Crystal	Space group	Case	Functional	Result	expt.
TiRu3O8	P2/m	neutral O vacancy (site 2 of 4), 48-atom cell	r2SCAN meta-GGA	density of states within about 0.4 eV of the Fermi energy 0.541 states/eV per atom	-
FeSi-type ruthenium monosilicide	-	-	HSE06 hybrid DFT	theoretical widest band gap in the vicinity of the Fermi level 0.780 eV; theoretical HOMO-LUMO energy gap ΔEHL 0.780 eV	band gap 0.31 eV (activated resistivity)